Computed values

Calculations on AlAs2Ga [P-3m1] with DFT-LDA yield a formation enthalpy of 0.00 eV/atom.

With GGA-PBE, we obtain for C2Hf3N [C2/m] ((010) plane strained biaxially by +1.5%) an electronic density of states near the Fermi level (within about 0.4 eV) of 0.198 states/eV per atom.

Calculations on AlO8Sc3Zn2 [R-3m] ((0001) plane strained biaxially by +2%) with rigid-ion Morse (force field) yield a cell volume per atom of 11.6 Å³ per atom.

With PET-OMat-S (machine-learned potential), we obtain for Ge2La2Mg [P4/mbm] (uniaxially strained by -3% along [110]) a strain energy Es of 5.949 meV atom⁻¹ and a longitudinal stress in uniaxial tension (+) or compression (−) of -2.430 GPa.

With GGA-PBEsol, we obtain for CdPPt2Y [P4/nmm] an electronic density of states near the Fermi level (within about 0.2 eV) of 0.465 states/eV per atom.

With GGA-PBE, we obtain for NiAs-type manganese monoantimonide a cell volume per atom of 20.3 Å³ per atom. In experiments on it, the volume is 21.26 Å³/atom (diffraction).

With SevenNet-l3i5 (machine-learned potential), we obtain for Cd2SSe [P4/mmm] a cell volume per atom of 22.4 Å³ per atom.

With GGA-PBE, we obtain for Ge2N2O [Cmc21] a largest O–ligand distance in the first coordination shell of 1.793 Å.

Calculations on sodium lanthanum titanate [I-42m] ([110], [001] shear strain component = +4.5%) with GGA-PBEsol yield a strain energy Es of 6.699 meV atom⁻¹ and a shear component of the stress tensor of 4.269 GPa.

Calculations on iron diantimonide [I4/mcm] (uniaxially strained by +1% along [001]) with r2SCAN meta-GGA yield a magnetic moment per atom of 0.00 μB/atom.

With PBE+D3(BJ), we obtain for tantalum disulphide [R-3m] a cell volume per atom of 19.0 Å³ per atom. Experiment gives TaS2 (Fmm2) a volume of 35.06 Å³/atom (diffraction).

With r2SCAN+rVV10, we obtain for In8SSe6W [P3m1] a cell volume per atom of 28.0 Å³ per atom.